DFT results

compound & symmetry & case & theory & result & measured \\
\hline
HfFe4Al8 & I4/mmm & at 7.5 GPa & PET-OMat-S (machine-learned potential) & cell volume per atom 13.3 Å3/atom & - \\
NpNi2 & Fd-3m & - & rVV10 & cell volume per atom 15.1 Å3/atom & volume 14.90 Å³/atom (diffraction) \\
Pb2Cd3SeTe4 & I4mm, tetragonal & - & vdW-DF2 & DOS within ~0.2 eV of E_F 0.267 states/eV per atom & - \\
PbInAsSe & R3m, rhombohedral & constrained to the CdInAsSe lattice & r2SCAN meta-GGA & average nearest-neighbor distance 2.603 Å; ⟨d⟩ from the Pb site to its 4 NNs 2.774 Å & - \\